| Crystal | Symmetry | System | Theory | Remark | Result | measured |
|---|---|---|---|---|---|---|
| CuAl2-type Mo2B | - | [001] axis strained uniaxially by -0.5% | DFT (LDA) | - | computed band gap Eg 0.00 eV | unstrained Mo2B (I4/mcm): band gap 0 eV (a metal, no gap) |
| CrFe5Pt | R3m, rhombohedral | - | DFT-r2SCAN | doubtful | volume 12.8 Å^3/atom | - |
| C8H6S2 | P21/c | - | rVV10 | - | volume 11.4 Å^3/atom | volume 11.00 Å³/atom (100 K, diffraction) |
| NbOBrI2 | C2/m, monoclinic | - | r2SCAN+D3(BJ) | - | electron effective mass 2.16 mₑ | - |
| CaCo2Ga2 | I4/mmm | - | LAK | - | electronic density of states near the Fermi level (within about 0.2 eV) 0.414 states/eV per atom | - |
| HfTaSi4C6 | Cm, monoclinic | - | DFT-r2SCAN | - | electronic density of states near the Fermi level (within about 0.4 eV) 0.264 states/eV per atom | - |
| RbFeO6I | P312, trigonal | pressurized to 5 GPa | PBEsol+U+SOC | - | magnetic moment per atom 0.38 μ_B/atom | - |
| cubic Ag3PO4 | - | [001] axis strained uniaxially by -1.6% | sX-LDA | - | computed direct gap Eg,dir 1.981 eV; median energy of optical transitions 10.18 eV | - |
| Sr2CaHf3O9 | Pm, monoclinic | - | DFT-PBEsol | - | E_form -3.42 eV/atom | - |
| MnRu | Pm-3m | - | GW (G0W0@PBE) | - | electronic density of states near the Fermi level (within about 0.2 eV) 0.632 states/eV per atom; spin polarization near the Fermi level 78.23 % | - |
| Ge4SnSTe2Se2 | C2/m | - | DFT-r2SCAN | - | ⟨dNN⟩ (Ge site, 6-fold coordination) 2.932 Å | - |
| Ba2PbBr3I3 | P-62m | - | DFT-PBEsol | - | computed band gap Eg 2.78 eV | - |
| Cu4CdHgBr8 | Amm2, orthorhombic | - | DFT-PBEsol | doubtful: the gap is so narrow that the bands may be inverted | electron effective mass 0.14 mₑ | - |
| ordered Zr0.5Ti0.5S3 | P-1, triclinic | - | r2SCAN+D3(BJ) | - | E_form -1.38 eV/atom | - |
| Mg4ZnSSe4 | P1, triclinic | - | DFT-r2SCAN | - | electron effective mass 0.21 mₑ | - |
| Co4Ga3Ge | R3 | - | WC | - | electronic density of states near the Fermi level (within about 0.2 eV) 0.873 states/eV per atom; spin polarization near the Fermi level -19.76 %; largest atomic spin magnetic moment 0.559 Bohr magnetons | - |
| In2Ga2AlSb5 | C2221, orthorhombic | - | MN12-SX | - | computed band gap Eg 0.47 eV | - |
| V2Ru3Ir3 | R-3m, rhombohedral | shear strain of +1.8% between the [0001] and [11-20] directions | MACE-MPA-0 (machine-learned potential) | - | E(ε) − E(0) 2.344 meV/atom; shear stress 2.970 GPa | - |
| Ta2Co3Cu | R-3m, rhombohedral | - | DFT-HSE06 | doubtful: a missing or small moment may come from starting with too little spin, or none | E_form 0.31 eV/atom | - |
| NbCrMo6 | P4/mmm, tetragonal | - | DFT-r2SCAN | - | volume 15.4 Å^3/atom | - |
| Sr2Pd3Sb4 | P-4m2, tetragonal | - | DFT-HSE06 | doubtful: it includes the strain energy of another functional's geometry | E_form -0.86 eV/atom | - |
| YNiAl3 | Pnma | +1.5% uniaxial strain along [010] | DFT-r2SCAN | - | cell length a 8.097 Å; b lattice parameter 4.086 Å; unit-cell parameter c 10.55 Å; mass density 4.347 g/cc; mean nearest-neighbor separation 2.523 Å; shortest Y–X distance (X in the first shell) 3.026 Å | YNiAl3 (Pnma): a = 8.153 Å (polycrystal, X-ray powder diffraction, on the paper's own axes) |
| In2Ga2BAs5 | Imm2, orthorhombic | ordering with Imm2 symmetry, 60% of pairs unlike | DFT-PBEsol | doubtful: it relaxed to a cell whose proportions differ from the given one's by over 8% | volume 22.8 Å^3/atom | - |
| Na2CdMnCl6 | R3, rhombohedral | - | DFT (LDA) | - | volume 21.8 Å^3/atom | - |
| Ti2HfMoC4 | C2/m | +1.5% biaxial strain in the (001) plane | v2-sregTM | - | electronic density of states near the Fermi level (within about 0.2 eV) 0.336 states/eV per atom | - |
| KRhF6 | R-3, rhombohedral | +2% equibiaxial strain in (10-10) | DFT (LDA) | - | electronic density of states near the Fermi level (within about 0.2 eV) 0.807 states/eV per atom; spin polarization near the Fermi level -99.70 %; largest atomic spin magnetic moment 1.164 Bohr magnetons | - |
| Co7Cu | Imm2, orthorhombic | - | EAM (force field) | without LO-TO splitting | highest Γ-point phonon frequency 316 cm⁻¹ | - |
| F | I-43m, cubic | - | r2SCAN+D3(BJ) | - | volume 19.9 Å^3/atom | - |
| W4GaGeC2 | P-6m2 | - | MACE-MPA-0 (machine-learned potential) | - | G_Hill 82.93 GPa; Hill Young's modulus EH 220.9 GPa; elastic constant C11 322.2 GPa; elastic constant C12 146.3 GPa; elastic constant C13 183.8 GPa; elastic constant C33 298.2 GPa | - |
| Ni2Cu | P-3m1 | -1.5% biaxial strain in the (0001) plane | PBEsol+SOC | - | electronic density of states near the Fermi level (within about 0.2 eV) 1.301 states/eV per atom; largest atomic spin magnetic moment 0.441 Bohr magnetons; maximum absolute m_orb over all atomic sites 0.036 Bohr magnetons | - |
| TiAl7 | Fm-3m, cubic | - | DFT-PBEsol | - | volume 15.9 Å^3/atom | - |
| Ni7AgIn4 | Imm2, orthorhombic | pressurized to 2.5 GPa | DFT-PBEsol | - | volume 13.9 Å^3/atom | - |